Calculated properties

Formula  Symmetry  System  Functional  Remark  Result  experiment
GeSc₂Se₂Te₂  R3̄m, #166  1 GPa  PBE+D3(BJ)  -  unit-cell parameter a 3.747 Å; c-axis length 45.35 Å; mass per unit volume 5.202 g/cm³; average nearest-neighbour interatomic distance 2.663 Å; minimum first-shell distance around Te 2.783 Å; maximum distance from Te to its first-shell neighbors 2.783 Å  -
Hf₂Ta₃C₅  C2/m, #12  -  revTPSS  -  DOS near EF (about ±0.2 eV) 0.262 states/eV per atom  -
willemite-II trisilicon tetranitride  -  [001]–[110] shear strain: +2.25%  PBE  without LO-TO splitting  top zone-centre optical mode 912 cm-1  unstrained Si3N4 (P63/m): highest zone-centre phonon = 1047 cm⁻¹ (Raman)
HfPdCo2Si4  Pm  at 8 GPa  PBE  -  DOS near EF (about ±0.2 eV) 0.393 states/eV per atom  -